Computed values

CsRbSnF6 in P3m1 / PBEsol / calculated min. direct gap 5.468 eV
alpha-CsPbI3 in Pm-3m / SCAN / calculated min. direct gap 1.558 eV
RbCs4I3Br2 in P4/mmm / PBE / calculated min. direct gap 3.699 eV
ordered GeS0.5Te0.25Se0.25 in Pm / rVV10 / calculated min. direct gap 0.821 eV
InGaS2 in P-6m2 / LDA / calculated min. direct gap 0.934 eV
Y2HfSiO7 in Cm / HSEsol / calculated min. direct gap 6.323 eV
ScSi2NbO8 in I-4m2, (001) biaxial strain, ε = +3.6% / HSE06 / calculated min. direct gap 4.234 eV
ordered W0.25Mo0.75Te2 in P-6m2 / HSE06@PBE / calculated min. direct gap 1.320 eV
ordered In0.75Al0.25As in R3m, (0001) biaxial strain, ε = -1.6% / r²SCAN+rVV10 / calculated min. direct gap 0.556 eV
Cs5AuSb2 in R-3m / PBEsol / calculated min. direct gap 1.096 eV
RbCl in P63/mmc / r²SCAN / calculated min. direct gap 5.140 eV; vs lab value: RbCl (Fm-3m): band gap 8.3 eV
ordered Ga1.5Al0.5O3 in R3, (0001) biaxial strain, ε = +0.8% / HSE06@PBE / calculated min. direct gap 5.151 eV; vs lab value: Ga1.5Al0.5O3 (alloy, monoclinic beta, C2/m): band gap 5.15 eV (film, XPS energy loss onset)
PbBrI in P3m1 / GW (G0W0@PBE) / calculated min. direct gap 3.385 eV
ordered BaHf0.5Ti0.5O3 in Fm-3m / HSE06 / calculated min. direct gap 3.841 eV
TaNb2SbO10 in Pm / r²SCAN (remark: doubtful) / calculated min. direct gap 2.615 eV
ScGa2AlO6 in Cm, external pressure of 3 GPa / PBE / calculated min. direct gap 3.418 eV
HgBr in I4/mmm / GLLB-SC / calculated min. direct gap 3.536 eV
Rb6BiAs in P4/mmm / HSE03 / calculated min. direct gap 0.414 eV
ordered ZnSe0.5Te0.5 in R3m, (0001) biaxial strain, ε = -1% / HSE06@PBE / calculated min. direct gap 1.256 eV; vs lab value: unstrained ZnSe0.5Te0.5 (alloy, F-43m): band gap 2.12 eV
ordered K0.5Cs0.5Cl0.5I0.5 in P4/mmm, external pressure of 1 GPa / HSE06@PBE / calculated min. direct gap 5.011 eV
rock-salt CaS in Fm-3m, +2.25% shear strain between [110] and [001] / B3PW91 / calculated min. direct gap 5.130 eV; vs lab value: unstrained CaS (Fm-3m): smallest direct gap 5.3 eV
zinc-blende AlP in F-43m, +0.8% biaxial strain in the (001) plane / GW (G0W0@PBE) / calculated min. direct gap 3.870 eV; vs lab value: unstrained AlP (cubic, F-43m): smallest direct gap 3.6 eV (4.2 K, at Γ point)
ordered W0.5Mo0.5Se2 in P-6m2 / HSE06@PBE / calculated min. direct gap 1.775 eV; vs lab value: W0.5Mo0.5Se2 (alloy, P63/mmc): smallest direct gap 1.6 eV (80 K, reflectance)
SrAl2ZrO6 in P4/mmm / GW (G0W0@PBE) / calculated min. direct gap 3.862 eV
wurtzite ZnO / GW (G0W0@PBE) / calculated min. direct gap 1.963 eV; vs lab value: band gap 3.37 eV (wurtzite)
GeSnO3 in Amm2 / r²SCANh / calculated min. direct gap 3.550 eV
ordered Ga0.875Al0.125N in P-4m2 / PBEsol / calculated min. direct gap 1.915 eV
ordered Sn0.5Si0.5O2 in Cmmm / HSE06@PBE / calculated min. direct gap 4.320 eV
Y2O3 in R-3c, (0001) biaxial strain, ε = +1.5% / HSE06@PBE / calculated min. direct gap 5.886 eV; vs lab value: unstrained Y2O3 (cubic, Ia-3): band gap 5.6 eV
Li2ClF in P4/mmm, +3% [100] uniaxial strain, lateral dimensions fixed / HSE06@PBE / calculated min. direct gap 7.882 eV
scheelite SrWO4 in I41/a, -4.5% biaxial strain in the (001) plane / SCAN / calculated min. direct gap 5.014 eV
HfZr2GeO8 in P-4m2 / LDA / calculated min. direct gap 1.007 eV